Computed values

cristobalite-type germanium oxide (P4₁2₁2) was studied in HSE06, where its calculated band gap equals 5.47 eV. Experimentally, GeO2 (rutile, P42/mnm) has a band gap of 4.68 eV (10 K, optical absorption).